DFT results

Crystal & Symmetry & System & Functional & Remark & Result & experimental value \\
\hline
YBi(AsO4)2 & I-4m2 & - & DFT (r2SCAN) & - & ΔE_f -2.01 eV/atom & - \\
Ag2CdSnTe2Se2 & Fmm2 & - & Boltzmann equation in r2SCAN+rVV10 & without scattering by electrons & lattice thermal conductivity anisotropy κ_max/κ_min at 300 K (dispersion-corrected r2SCAN) 1.6; minimum over directions of the lattice thermal conductivity (LTC) at 300 K using r²SCAN with a dispersion correction 0.45 W/(m K); BTE-calculated mean phonon thermal conductivity κ_ph at 300 K using the r²SCAN functional 0.59 W/(m K) & - \\
MgBeTe2 & I-42d & - & r2SCAN+rVV10 & - & B_0 48 GPa & - \\
Li3Zn2Sn4 & P6_3/mmc & - & DFT (r2SCAN) & - & net magnetization 0.00 μB per atom & - \\
Tb2MgGe3 & Pnma & - & r2SCAN, with independent particles & - & imaginary part of the film's refractive index at 193 nm 2.26; n_film(193 nm) 1.28 & - \\
MgNi4O8 & R-3m & - & r2SCAN+U & - & modulus of rigidity 74 GPa; Young's modulus E 183 GPa & - \\
Pd5CuIn2(010) surface & Pbam & - & DFT (r2SCAN) & - & surface energy per unit area 1.49 J/m2 & - \\
BaMg3GeN4 & Cm & - & r2SCANh & without LO-TO splitting & highest optical phonon frequency at Γ 754 cm⁻¹ & - \\
Pr5Si4 & P4_12_12 & no spin & DFT (r2SCAN) & - & ρ_calc 5.58 g/cm3; DOS at E_F 0.887 per eV per atom & Pr5Si4 (P41212): density 5.829 g/cm³ (X-ray) \\
potassium yttrium polyphosphate (KYP4O12) & C2/c & - & r2SCAN+rVV10 & - & cell volume per atom 12.6 Å³ per atom & volume 12.97 Å³/atom (293 K, diffraction) \\
FeNbTe3 & P21/m & (100) surface & DFT (r2SCAN) & - & surface energy per unit area 0.05 J/m2 & - \\
Ta2MoS6 & Cm & - & optB86b-vdW & - & cell volume per atom 18.7 Å³ per atom & - \\
ordered CdTe0.25Se0.75 & P-43m & carriers: electrons & a thermal average over PBEsol's bands (fitted to HSE06's) & - & n-type conductivity effective mass from HSE06 bands 0.118 m_0 & - \\
AcMgPb & I4/mmm & - & DFT (PBEsol) & - & calculated energy band gap 0.00 eV & - \\
Ta4N5 & I4/m & - & Eliashberg theory (on r2SCAN's linear response, with PBEsol's spin-orbit correction) & - & intrinsic coherence length ξ_0 (r²SCAN, SOC-corrected where applicable) 34 nm; r2SCAN λ⟨ω²⟩ with spin-orbit correction where applied 850 meV²; ω_log 9.5 meV & - \\
CaAl2SiN4 & I-42m & temperature: 300 & Boltzmann equation in the hybrid HSE06 & - & direction-averaged lattice thermal conductivity κ_lat at 300 K from the HSE06 phonon BTE 39.76 W/(m K); phonon thermal conductivity κ_ph in the direction where it is lowest, from the Boltzmann equation with HSE06 at 300 K 31.34 W/(m K); κ_L anisotropy (max/min) at 300 K from the HSE06 phonon BTE 1.40; average phonon linewidth as a percentage of frequency at 300 K from a BTE calculation at the HSE06 level 0.56 %; off-diagonal share of the lattice thermal conductivity at 300 K in an HSE06 BTE calculation 0.70 % & - \\
lambda-WFe2 & - & - & r2SCAN+DMFT at 600 K with a fixed double counting & - & sensitivity of the electrical resistivity to a factor-of-ten decrease in the assumed scattering rate 38 %; κ_e(600 K) from paramagnetic DMFT 21.0 W/(m K) & - \\
La4O4S3 & Amm2 & - & DFT (r2SCAN) & - & ΔE_f -3.17 eV/atom & - \\
wakefieldite (yttrium orthovanadate) & - & - & Boltzmann equation in r2SCAN & - & relative coherence contribution to the lattice thermal conductivity at 300 K (BTE, r2SCAN) 5.00 %; κ_ph anisotropy ratio (max/min, 300 K, r2SCAN-BTE) 1.42; smallest principal value of the lattice thermal conductivity tensor at 300 K from the Boltzmann transport equation with r²SCAN 8.07 W/(m K); mean relative spectral width of the phonon modes at 300 K from Boltzmann transport theory at the r²SCAN level 1.90 %; average lattice thermal conductivity at 300 K (r2SCAN) 9.2 W/(m K) & thermal conductivity 9.5 W/(m K) (single crystal, along c, undoped, approximate literature average) \\
SrAg2SiSe4 & I222 & - & r2SCAN+rVV10 & - & cell volume per atom 24.6 Å³ per atom & - \\
Sc7C2Cl10 & C2/m & - & DFT (r2SCAN) & - & B_0 35 GPa & - \\
Sr3Au11 & Immm & - & DFT (r2SCAN) & - & modulus of rigidity 21 GPa; Young's modulus E 58 GPa & - \\
CuZn2GaS4 & I-42m & - & r2SCANh & - & calculated energy band gap 2.51 eV & - \\
LaMnN3 & C2/m & - & r2SCAN with independent particles and HSE06's gap, at long wavelengths & - & zero-frequency birefringence at the independent-particle level 0.986; index of refraction n(λ → ∞) at the independent-particle level 2.99 & - \\